Computed values

[PBEsol] ordered Ta1.5Nb0.5Si in Cmmm: E_form = -0.61 eV per atom
[r2SCAN] pyrochlore Lu2Ge2O7 in Fd-3m: magnetization M = 0.00 μB per atom
[HSE06] Al2GeSe in Pna21: calculated direct gap E_g^dir = 2.13 eV, calculated band gap including spin-orbit coupling = 1.90 eV, calculated density = 3.59 g/cm^3, energy relative to competing phases = 19 meV/atom
[r2SCAN] LiAc2AgO4 in P4/mmm, (110) surface: γ_surf = 0.62 J m⁻²
[r²SCAN+rVV10] InYSe2 in R-3m: calculated density = 5.36 g/cm^3, energy relative to competing phases = 33 meV/atom, cohesive energy of the solid = 4.60 eV per atom
[r²SCAN+rVV10] HfGa2TeSe3 in P3m1: bulk elastic modulus = 31 GPa
[the study of a defect (r²SCAN, along one configuration coordinate)] Cu2LiCs3Te2S in Cmcm, Ni(Cu): defect luminescence FWHM at 300 K = 0.36 eV, Huang-Rhys factor of the defect = 23.4
[r2SCAN] Ir2ScCa4ICl in I4/mcm: mean atomic volume = 25.8 Å^3/atom
[r²SCAN+rVV10] IrPt2RbSe6 in P-31m: E_form = -0.59 eV per atom
[r²SCAN+rVV10] Cd3Te2S in P3m1: calculated density = 5.53 g/cm^3, cohesive energy of the solid = 2.56 eV per atom
[r2SCAN] Nb3Ni5O12 in R3: modulus of rigidity (G) = 72 GPa, E-modulus = 191 GPa
[r²SCAN+rVV10] Ga7K3Ge3 in P4/nmm: mean atomic volume = 22.2 Å^3/atom
[r2SCAN] La2O3 in P-4m2: modulus of rigidity (G) = 38 GPa, E-modulus = 101 GPa
[r2SCAN] SnCa2O4 in Pnma: mean atomic volume = 15.5 Å^3/atom [expt.: SnCa2O4 (Pbam): volume 13.02 Å³/atom (diffraction)]
[r²SCAN+rVV10] Sr2CdS3 in P2/m: mean atomic volume = 26.6 Å^3/atom
[r2SCAN] Cr2Li2O7 in C2/c: r2SCAN electronic dielectric constant = 3.29
[r²SCAN+rVV10] In2SeS2 in I41md: bulk elastic modulus = 21 GPa
[r2SCAN] Re5WHf2Y in Cmcm, (010) face: work function Φ = 3.72 eV
[r2SCAN] KB4O6 in R-3: mean atomic volume = 11.0 Å^3/atom
[HSE06] B25C6N25 in P-6m2: E_form = -1.19 eV per atom
[r2SCAN] Ni2GaAlSi in P3m1: calculated density = 6.22 g/cm^3, energy relative to competing phases = 13 meV/atom, cohesive energy of the solid = 4.58 eV per atom, density of states at the Fermi level = 0.24 per eV per atom
[r2SCAN] Ga5Ni4Co3 in Pmm2: E_form = -0.26 eV per atom
[r2SCAN] ZrCo7Ga16 in I4/mmm: E_form = -0.16 eV per atom
[PBEsol] HgZr4N3 in P63/mmc, (0001) surface: γ_surf = 1.68 J m⁻²